Computed values

compound, space group, case, measured, theory, remark, result
Sn₂TiO₆, #136, -, -, hybrid DFT (HSE06), -, average volume per atom 11.4 A^3/atom
Zn6PdO8, Fm-3m, (311) surface, -, DFT (r2SCAN), may be polar, E_surf 1.37 J m⁻²
BiCu15MgZn8Ge7S32, P-4, -, -, DFT (r2SCAN), -, formation enthalpy -0.57 eV atom⁻¹
RhBiO₃, #148, -, "RhBiO3 (Pnma): band gap = 1.3 eV (powder, diffuse reflectance)", hybrid DFT (HSE06), -, calculated direct band gap 2.58 eV; calculated SOC-corrected band gap 2.49 eV; ρ_calc 7.11 g cm⁻³; energy relative to competing phases 28 meV atom⁻¹
SrSO4, Cmcm, -, SrSO4 (Pnma): formation enthalpy = -1453.1 kJ/mol (298 K), DFT (r2SCAN), -, formation enthalpy -2.42 eV atom⁻¹
Mg₃CaLiN₃, #160, -, -, r2SCAN+rVV10, -, ρ_calc 2.82 g cm⁻³; energy relative to competing phases 9 meV atom⁻¹; cohesive energy E_c 3.90 eV atom⁻¹
FeSbO4, P-421m, -, -, hybrid DFT (HSE06), -, calculated E_g 3.31 eV
GaInTeO₆, #150, -, -, DFT (r2SCAN), -, incompressibility 181 GPa
Al₃GaB₅, #164, -, -, DFT (r2SCAN), -, magnetic moment per atom 0.00 Bohr magnetons per atom
TaHfLuO₆, #19, -, -, "HSE06, of the electrons alone, at long wavelengths", -, n 2.056; birefringence Δn 0.030
Ba16Ag15Sb15PH, Amm2, -, -, r2SCANh, -, ρ_calc 6.23 g cm⁻³; energy relative to competing phases 10 meV atom⁻¹
NdPrF₆, #26, -, -, DFT (r2SCAN), -, average volume per atom 13.6 A^3/atom